Simulation summary

Q: What does PBEsol give for TlAsF6 (space group R-3) (ε_biax = -1.5% in the (11-20) plane)?
A: The volume is 15.4 Å³/atom.

Q: What does PBEsol give for LaPd2Al (space group R-3m)?
A: The volume is 20.2 Å³/atom.

Task: estimate the HSE06 result for Mo2O3 (space group R-3c).
Answer: volume 10.2 Å³/atom

Q: What does PET-MAD-S 1.6+D3(BJ) (machine-learned potential) give for Cd2Hg3Te5 (space group R3m)?
A: The volume is 34.7 Å³/atom.

Q: What does HISS give for RbAu3Si (space group R3m) (ε_biax = +0.5% in the (11-20) plane)?
A: The volume is 23.5 Å³/atom.

Task: estimate the LDA result for alpha-Ti (space group P63/mmc) (-0.5% uniaxial strain along [11-20]).
Answer: volume 16.2 Å³/atom
In the lab, unstrained Ti (P63/mmc) shows a volume of 17.64 Å³/atom (diffraction).

Task: estimate the AM05 result for SrCo3Ga2 (space group P6/mmm).
Answer: volume 15.1 Å³/atom

Task: estimate the PET-OMat-S (machine-learned potential) result for InPdAu6 (space group I4/mmm).
Answer: volume 18.0 Å³/atom